NaAl₃N₆ (space group Pmn2₁, orthorhombic) | r2SCAN+rVV10 | bulk modulus 97 GPa
Mn₃NiNd₄O₁₂ (space group P1̄, triclinic) | r2SCAN+U | bulk modulus 169 GPa
Cd₂Ac (space group Imma, orthorhombic) | r2SCAN meta-GGA | bulk modulus 46 GPa
ordered GeSe₀.₇₅S₀.₂₅ (space group R3m, rhombohedral) | r2SCAN+rVV10 | bulk modulus 33 GPa
double perovskite MoVSr₂O₆ | r2SCAN meta-GGA | bulk modulus 177 GPa
Re₂MoB₆ (space group Cmcm, orthorhombic) | r2SCAN meta-GGA | bulk modulus 335 GPa
TiMgK₂Si₂ (space group P4̄m2, tetragonal) | r2SCAN meta-GGA | bulk modulus 28 GPa
Sr₈As₅Br (space group I4̄, tetragonal) | r2SCAN+rVV10 | bulk modulus 38 GPa
TiZrSi (space group P6̄2m, hexagonal) | r2SCAN meta-GGA | bulk modulus 143 GPa
Zn₄CuRu (space group Amm2, orthorhombic) | r2SCAN meta-GGA | bulk modulus 139 GPa
CaRuSi3 (space group I4mm) | r2SCAN meta-GGA | bulk modulus 111 GPa
magnesium tetrafluoroborate (space group P3̄m1, trigonal) | r2SCAN meta-GGA | bulk modulus 29 GPa
Ti₃GeN₂ (space group P6₃/mmc, hexagonal) | r2SCAN meta-GGA | bulk modulus 210 GPa
Hf4Ru7As6 (space group Im-3m) | DFT (PBEsol) | bulk modulus 217 GPa
GeSbAsTe (space group R3m) | r2SCAN+rVV10 | bulk modulus 32 GPa
Ge₃Te₂Se (space group Pnma, orthorhombic) | r2SCAN+rVV10 | bulk modulus 26 GPa
CdAsP (space group Pna2₁, orthorhombic) | r2SCAN+rVV10 | bulk modulus 58 GPa
VB2 (space group I41/amd) | r2SCAN meta-GGA | bulk modulus 300 GPa; vs measured: VB2 (P6/mmm): bulk modulus = 262 GPa (high-pressure X-ray diffraction)
CdSiN₂ (space group I4̄2d, tetragonal) | r2SCAN+rVV10 | bulk modulus 196 GPa
Sc4N3 (space group Pm-3m) | r2SCAN meta-GGA | bulk modulus 174 GPa
Ga₄InMg₂ (space group I4/mmm, tetragonal) | r2SCAN meta-GGA | bulk modulus 60 GPa
Tl₄Ge₇S₃ (space group P3̄m1, trigonal) | r2SCAN+rVV10 | bulk modulus 35 GPa
PtSiS (space group Pca2₁, orthorhombic) | r2SCAN+rVV10 | bulk modulus 162 GPa
CdCs₂SiO₄ (space group C222₁, orthorhombic) | r2SCAN+rVV10 | bulk modulus 57 GPa
TaFeBiNaO₆ (space group R3, rhombohedral) | r2SCAN+U | bulk modulus 119 GPa
GaEr₂Si (space group Pmc2₁, orthorhombic) | r2SCAN+rVV10 | bulk modulus 91 GPa
zirconium diiodide (space group Pmn2₁, orthorhombic) | r2SCAN meta-GGA | bulk modulus 17 GPa
CuTmO₂ (space group R3̄m, rhombohedral) | r2SCAN+U | bulk modulus 137 GPa
La4O (space group Pm-3m) | r2SCAN+rVV10 | bulk modulus 49 GPa
MgAg₂F₈ (space group P4/mcc, tetragonal) | r2SCAN meta-GGA | bulk modulus 41 GPa
hexagonal delafossite copper scandium oxide | r2SCAN+rVV10 | bulk modulus 153 GPa
NbHgHS₂ (space group P6̄m2, hexagonal) | r2SCAN+rVV10 | bulk modulus 48 GPa